formula  space group  case  theory  remark  result  observed
monoclinic ordered Ge0.125Si0.875  P2/c, no. 13  point defect C_Ge, 1 in 4  CAM-B3LYP  -  calculated widest gap near the Fermi level 3.706 eV; calculated gap between filled and empty levels 3.706 eV  -
tetragonal Al7As5Sb2  I-4m2, no. 119  point defect P_Sb, 1 in 4  r2SCAN0  -  calculated widest gap near the Fermi level 2.412 eV; calculated gap between filled and empty levels 2.412 eV  -
CaSiN2  Pna21  S substituting for N (site 2 of 2), 1 in 16  BLYP  -  calculated widest gap near the Fermi level 3.055 eV; calculated gap between filled and empty levels 0.000 eV  undoped CaSiN2 (Pbca): optical gap 4.5 eV (at an unstated temperature, by diffuse reflectance)
rhombohedral ordered Sn1.5Ge0.5SiN4  R3m, no. 160  point defect As_N (next to 2 Si and 2 Sn), 1 in 16  r2SCANh  doubtful  calculated widest gap near the Fermi level 0.515 eV; calculated gap between filled and empty levels 0.515 eV  -
trigonal Mo2SnS6  P3m1, no. 156  -  HSE06  -  calculated widest gap near the Fermi level 0.601 eV; calculated gap between filled and empty levels 0.601 eV  -
3R-cuprous aluminate  -  point defect In_Al, 1 in 13  HSE06  -  calculated widest gap near the Fermi level 3.309 eV; calculated gap between filled and empty levels 3.309 eV  -
rhombohedral NaTl2BiI6  R3, no. 146  point defect Te_I (site 1 of 2), 1 in 18  DD-RSH-CAM  -  calculated widest gap near the Fermi level 1.703 eV; calculated gap between filled and empty levels 1.606 eV; net spin moment of the cell 1 μB; largest spin moment on one atom 0.462 μB  -
monoclinic Sr2Bi2O2Te3  C2/m, no. 12  point defect V_Te^{0} (4-fold site), 27-atom cell  HSE06  -  calculated widest gap near the Fermi level 1.036 eV; calculated gap between filled and empty levels 1.036 eV  -
Rb4SSe  R-3m  -  HSE06  -  calculated widest gap near the Fermi level 2.745 eV; calculated gap between filled and empty levels 2.745 eV  -
rhombohedral scandium(III) selenide  R-3m, no. 166  point defect Br_Se (6-fold site), 1 in 21  rVV10  -  calculated widest gap near the Fermi level 1.282 eV; calculated gap between filled and empty levels 0.000 eV  undoped Sc2Se3 (Fddd): band gap 2.13 eV
orthorhombic copper(I) dicyanamide  Cmcm, no. 63  -  mBEEF  -  calculated widest gap near the Fermi level 2.652 eV; calculated gap between filled and empty levels 2.652 eV  -
MgCd2Zn5O8  Pm  -  HSE06  -  calculated widest gap near the Fermi level 1.871 eV; calculated gap between filled and empty levels 1.871 eV  -